Q: What does r2SCAN give for NaCo2Se2 in #139?
A: The heat of formation is -0.5 eV atom⁻¹.

Q: What does r2SCAN give for VMoCoAgZnSi in #1?
A: The heat of formation is -0.2 eV atom⁻¹.

Task: estimate the r2SCAN result for GaTiN2 in #62.
Answer: heat of formation -0.9 eV atom⁻¹

Q: What does r2SCAN+rVV10 give for AgAuCF6 in #186?
A: The heat of formation is -1.4 eV atom⁻¹.

Q: What does r2SCAN+rVV10 give for CsCuTeS3 in P213?
A: The heat of formation is -0.5 eV atom⁻¹.

Task: estimate the r2SCAN result for Zr2TaSe in P4/nmm.
Answer: heat of formation -0.7 eV atom⁻¹

Task: estimate the r2SCAN+U result for CaCr3O4 in #223.
Answer: heat of formation -2.3 eV atom⁻¹

Q: What does r2SCAN+rVV10 give for LaAl3Te6 in P6422?
A: The heat of formation is -0.8 eV atom⁻¹.

Q: What does r2SCAN give for Re3N4 in I-43d?
A: The heat of formation is 0.3 eV atom⁻¹.

Task: estimate the vdW-DF3-opt2 result for Y3Sc(OH)12 in #6.
Answer: heat of formation -2.0 eV atom⁻¹

Q: What does r2SCAN give for CaAgSe2 in #160?
A: The heat of formation is -1.2 eV atom⁻¹.

Experiment gives NiSe2 (Pa-3) a formation enthalpy of -109 kJ/mol (give or take 0.044, at 298 K).
Q: What does r2SCAN+rVV10 give for orthorhombic nickel diselenide?
A: The heat of formation is -0.3 eV atom⁻¹.

Task: estimate the r2SCAN result for scandium monoboride in #187.
Answer: heat of formation -0.7 eV atom⁻¹

Q: What does r2SCAN+U give for SrFe2SiO5 in #173?
A: The heat of formation is -2.4 eV atom⁻¹.

Task: estimate the r2SCAN result for Sc2Mn5 in #1.
Answer: heat of formation -0.1 eV atom⁻¹

Q: What does r2SCAN give for Li2RhO3 in C2/m?
A: The heat of formation is -1.6 eV atom⁻¹.